Simulation summary

## ScFe6Ge6 (P6/mmm, #191), (10-11) slab, film thickness 3.8 Å
r2SCAN meta-GGA results
remark: not the ground state
work function: 4.65 eV

## FeGe2 (I4/mcm), Zn substituting for Ge, 1 in 16
DFT (PBEsol) results
density of states within about 0.4 eV of the Fermi level: 0.519 states/eV per atom
spin polarisation near the Fermi level: -28.11 %
net spin moment of the cell: 8.97 μB
largest spin moment on one atom: 1.256 μB

## MgWO4 (I4_1/a, #88)
HSE06 hybrid DFT results
volume: 11.0 Å³ per atom
lab value: MgWO4 (P2/c): volume 10.98 Å³/atom (diffraction)

## Ca2Ir4ZnP3 (P-4m2, #115), neutral calcium self-interstitial, relative to the pure elements, supercell of 30 atoms
DFT (PBEsol) results
formation energy: 3.51 eV

## ilmenite-type MgTiO3, calcium substituting for magnesium, on 1 of 14 sublattice sites
r²SCAN+SOC results
substitution energy: -0.33 eV

## Rh4Bi3PS4 (R3)
HSE06 hybrid DFT results
median energy of the optical transitions: 3.320 eV
energy of mixing from RhBiS and RhPS in the P213 structure: 76.90 meV/atom

## Li2TlI3 (P-4m2, #115), mercury substituting for thallium, on 1 of 4 sublattice sites
DFT (PBEsol) results
substitution energy: 1.55 eV

## CdZnS2 (Pmc2_1, #26)
HSE06 hybrid DFT results
lattice constant a: 3.977 Å
lattice constant b: 6.956 Å
lattice constant c: 6.533 Å
density: 4.446 g/cm³
mean distance to the nearest neighbour: 2.400 Å
shortest distance between two atoms: 2.347 Å